With DFT (r2SCAN), we obtain for Cu2HgTiTe4 [I-42m] (on the lattice of Cu2HgSiTe4) (remark: doubtful: the gap is so narrow that the bands may be crossed or inverted) a calculated E_g^dir of 0.350 eV.
With DFT (r2SCAN), we obtain for trigonal NaFe2O3 [P-3m1] (remark: not the ground state; doubtful) a DOS within ~0.2 eV of E_F of 0.330 states/eV per atom and a DOS spin polarization near E_F of -100 %.
With DFT (PBEsol), we obtain for cubic Hf4Co7Ge6 [Im-3m] a cell volume per atom of 13.7 Å³/atom.
Calculations on tetragonal ScAlN2 [P4/mmm] with DFT (r2SCAN) yield a cell volume per atom of 10.0 Å³/atom.
Calculations on monoclinic Al2B4N5As [Cm] with DFT (LDA) (remark: doubtful: the cells may differ in a second way, such as a distortion that only some of them made, so their differences needn't come from the stated change) yield an E_f of -0.86 eV atom⁻¹.
Calculations on NaAgCl2 [P-3m1] with DFT (PBEsol) yield an average electron effective mass of 0.40 mₑ.
With DFT (PBEsol), we obtain for SnSi9C2 [Cm] (-2% uniaxial strain along [010]) a largest C–ligand distance in the first coordination shell of 2.180 Å and a mean transverse strain ε_trans of 0.457 %.
Calculations on orthorhombic GeSi4C4Sn [Imm2] (+1% biaxial strain in the (001) plane) with GFN1-xTB (tight binding) yield a DOS within ~0.2 eV of E_F of 0.186 states/eV per atom, a strain energy per atom of 2.067 meV/atom and a mean in-plane stress σ_∥ (positive = tensile) of 2.507 GPa.
Calculations on orthorhombic Mn2FeNi3 [Pmmm] with MEAM (force field) (remark: doubtful: it relaxed to a cell whose proportions differ from the given one's by over 8%) yield a Voigt–Reuss–Hill shear modulus of 64.94 GPa and a Young's modulus (Voigt–Reuss–Hill average) of 172.6 GPa.
In experiments on CdGa2Se4 (I-4), the bulk modulus is 41.5 GPa (experimental value quoted from Grzechnik et al.). Calculations on defect chalcopyrite cadmium gallium selenide with DFT (PBEsol) yield a bulk elastic modulus of 37 GPa.
With DFT (PBEsol), we obtain for InGaZnO4 [R3m] (-3% uniaxial strain along [0001]) a strain energy per atom of 6.044 meV/atom and a stress along the uniaxial loading direction (positive for tension) of -5.227 GPa.
Calculations on orthorhombic Pb3C2Ge [Cmc21] with PET-OMAD-S (machine-learned potential) yield an E_f of 1.19 eV atom⁻¹.
With PET-OMat-S (machine-learned potential), we obtain for orthorhombic Zr2PdPtGeSi [Pmm2] a cell volume per atom of 19.4 Å³/atom.
Calculations on orthorhombic AgCuAs2S2 [Pmc21] with PET-OMAD-S (machine-learned potential) yield an E_f of -0.11 eV atom⁻¹.
With DFT (PBE), we obtain for Al4PAs2Sb [Pm] a hole eff. mass (directional harmonic avg.) of 0.369 mₑ, a Voigt–Reuss–Hill shear modulus of 37.98 GPa, a Young's modulus (Voigt–Reuss–Hill average) of 95.34 GPa, a Poisson's ratio (Hill) of 0.255 and a hardness (Vickers, empirical estimate) of 5.734 GPa.
With DFT (r2SCAN), we obtain for cubic CsRbSnCl6 [F-43m] (remark: doubtful) a hole eff. mass (directional harmonic avg.) of 2.023 mₑ.
With bond-order (force field), we obtain for Cd5Se2Te3 [R3m] a cell volume per atom of 31.3 Å³/atom.
Calculations on tetragonal Ba2MnFeO6 [P4/mmm] with DFT (PBE) (remark: doubtful: it includes the strain energy of another functional's geometry) yield an E_f of -2.23 eV atom⁻¹.
Calculations on Al2AsSb [P-4m2] (+2% uniaxial strain along [110]) with GLLB-SC yield a calculated E_gap of 1.39 eV.
With DFT (PBE), we obtain for cubic Cd2LiGe [F-43m] a cell volume per atom of 20.0 Å³/atom.
Calculations on rhombohedral GaAl6N7 [R3m] (-1% biaxial strain in the (0001) plane) with DFT (PBEsol) yield a cell volume per atom of 10.4 Å³/atom.
Calculations on trigonal NiZnPb2 [P-3m1] with PET-OMat-S (machine-learned potential) yield a bulk elastic modulus of 58 GPa.
With PBE0@PBE, we obtain for In4Se3S [P3m1] (+2% biaxial strain in the (0001) plane) a calculated E_g^dir of 1.175 eV.
Calculations on trigonal Sn2Ge5Si [P3m1] (+2.25% shear strain between [11-20] and [1-100]) with DFT (PBEsol) yield a strain energy per atom of 1.387 meV/atom and a shear stress τ of 0.847 GPa.
With DFT (PBEsol), we obtain for HfZrTi2O8 [C2/m] a calculated E_gap of 2.11 eV.
Calculations on trigonal Ga2AlSb2As [P3m1] with DFT (PBEsol) yield a calculated E_g^dir of 0.176 eV.
With DFT (PBEsol), we obtain for monoclinic TaNbW2As8 [Cm] a DOS within ~0.4 eV of E_F of 0.336 states/eV per atom.
With r2SCAN+D3(BJ), we obtain for trigonal ZrSSe [P3m1] a C13 of 8.81 GPa, a C33 of 38.35 GPa, a C44 of 10.49 GPa and a Poisson's ratio (Hill) of 0.222.
With DFT (r2SCAN), we obtain for NdPd2Si2 [I4/mmm] (+2.4% biaxial strain in the (001) plane) a calculated E_gap of 0.00 eV.
With DFT (PBE), we obtain for orthorhombic RbFe2S3 [Cmcm] (+0.8% uniaxial strain along [100]) a net spin moment of 0.16 Bohr magnetons per atom.
Calculations on monoclinic V2MoO6 [P21/c] with PBE+U yield a cell length a of 4.591 Å, a lattice parameter b of 4.596 Å, a c lattice constant of 10.32 Å and a lattice angle β of the conventional cell of 115.9 deg.
With DFT (r2SCAN), we obtain for SnIn2Se4 [I-4m2] a cell volume per atom of 26.4 Å³/atom.